First-principles data

## TiSc₂O (P6₃/mmc, #194)
DFT-r2SCAN results
V/N: 16.0 Å³/atom

## tetragonal TiCaO₃ (I4/mcm, #140), (001) biaxial strain, ε = -1.5%
rigid-ion Morse (force field) results
V/N: 11.1 Å³/atom
measured: unstrained TiCaO3 (I4/mcm): volume 11.76 Å³/atom (298 K, diffraction)

## Pd₂CeCaAs₂ (P3̄m1, #164)
DFT-PBEsol results
V/N: 20.3 Å³/atom

## η-Sn₄Au (Ccce, #68)
DFT-PBEsol results
V/N: 24.8 Å³/atom
measured: Sn4Au (Aea2): volume 24.84 Å³/atom (diffraction)

## PtHfSe₄ (C2/m, #12)
r²SCAN+D3(BJ) results
V/N: 23.7 Å³/atom

## Sc₂Ca₂O₅ (Pbam, #55), pressurized to 6 GPa
DFT-PBEsol results
V/N: 12.2 Å³/atom

## GaMnSc₂ (P4/mmm, #123)
MACE-MPA-0 (machine-learned potential) results
V/N: 18.2 Å³/atom

## In₃As₂Sb (Immm, #71)
DFT-PBEsol results
V/N: 24.2 Å³/atom

## Tl₂LaAcTe₃Se (Pm, #6)
DFT-PBEsol results
V/N: 36.0 Å³/atom

## Al₃In₂P₅ (R3m, #160), (0001) biaxial strain, ε = +2%
DFT-PBEsol results
V/N: 23.0 Å³/atom

## YSiGe (P6̄m2, #187), P6̄m2 chemical order, 100% hetero-pairs
PET-OMat-S (machine-learned potential) results
V/N: 20.5 Å³/atom

## Sn₃Mg₄S₇ (Imm2, #44)
DFT-PBEsol results
V/N: 20.4 Å³/atom

## Nb2Re2S7Te (Pm), +0.5% uniaxial strain along [010]
HSE06+D3 results
V/N: 19.1 Å³/atom

## ZnAuY₄ (P4/mmm, #123)
MACE-MPA-0 (machine-learned potential) results
V/N: 26.9 Å³/atom

## CuAgO₂ (P2₁/c, #14)
vdW-DF-cx results
V/N: 11.2 Å³/atom
measured: volume 11.88 Å³/atom (diffraction)

## VCrIr10 (Imm2)
DFT-PBEsol results
V/N: 13.7 Å³/atom

## ZrHf₃C₂S₂ (P3̄m1, #164)
PET-OMat-S (machine-learned potential) results
V/N: 15.1 Å³/atom

## TaV2Mo3 (I4/mmm)
DFT-HSE06 results
V/N: 14.9 Å³/atom

## NbRu2Mg (Fm-3m)
DFT-r2SCAN results
V/N: 15.1 Å³/atom

## cubic Cu₅Lu
DFT-HSE06 results
V/N: 14.4 Å³/atom

## NaSeO2F (P21/m)
vdW-DF-cx results
V/N: 15.7 Å³/atom

## CSe₂ (P4₂/mnm, #136), pressurized to 6 GPa
r²SCAN+D3(BJ) results
V/N: 21.6 Å³/atom

## Al4InGaP4As2 (Cm), +1.5% uniaxial strain along [001]
MACE-MPA-0 (machine-learned potential) results
V/N: 22.6 Å³/atom

## ZrHfO₄ (Cmmm, #65)
DFT-PBEsol results
V/N: 12.5 Å³/atom